monoclinic Ni₂SiP₃ (No. 4), wavelength: 633, thickness: 10
functional: PBEsol, from the optical spectrum
free-carrier plasma energy: 3.44 eV

shandite Rh₃Sn₂S₂
functional: r2SCAN+rVV10
ρ: 8.25 g/cm³
signed distance to the hull of all other phases (positive above): 13 meV/atom
cohesive energy: 4.94 eV per atom
DOS at EF: 0.54 per eV per atom
experimental value: density = 8.243 g/cm³ (trigonal, X-ray density)

ZrNCl (R-3m), temperature: 300
functional: r2SCAN+rVV10
Γ_4ph/Γ_total of heat-carrying phonons at 300 K (r2SCAN, BTE): 6 %
r2SCAN BTE mean free path Λ50 at 50% thermal conductivity accumulation at 300 K: 40.5 nm

monoclinic BeP₂O₆ (No. 5)
functional: HSE06
computed smallest direct gap: 7.80 eV

monoclinic TiAs₂O₇ (No. 5)
functional: r2SCAN+D4
magnetic moment: 0.00 μB per atom

cubic CaPdSn (No. 216)
functional: r2SCAN
hyperbolic window width ΔE: 0.00 eV
CIELAB chroma C*ab: 7
CIE 1976 lightness (L*): 64
CIELAB red–green component: 6
CIE 1976 colour parameter b*: -3
minimum ħω_p over polarizations: 5.27 eV

ilmenite-type MgTiO₃
functional: r2SCAN
ΔEf: -3.24 eV per atom
experimental value: formation enthalpy = -1570 kJ/mol (298 K, Kubaschewski's thermochemical tables)

BaIn4 (I4/mmm)
functional: r2SCAN
solar absorptance of a flat surface: 37 %
−Re(ε)/Im(ε) at a wavelength of 633 nm: 0.03
R at 633 nm: 59 %
visible light transmission (VLT) at 10 nm film thickness: 16 %
reflectance contrast between polarisations at 633 nm: 2 points

orthorhombic LaOS (No. 64)
functional: r2SCAN
volume: 19.6 A^3/atom
experimental value: volume = 19.43 Å³/atom (diffraction)

tetragonal AuTh₂N₂ (No. 139)
functional: PBEsol
ΔEf: -1.43 eV per atom

Tl2SiCl6 (Fm-3m)
functional: r2SCAN+rVV10
ρ: 4.89 g/cm³
signed distance to the hull of all other phases (positive above): 33 meV/atom
cohesive energy: 3.27 eV per atom

Ca3Ge3Te2S4 (P-3m1)
functional: an independent-particle absorption spectrum (r2SCAN, shifted to HSE06's gap)
remark: by direct transitions alone, 0.04 eV above the indirect gap
photon energy at which the absorption coefficient reaches 1 μm⁻¹: 1.29 eV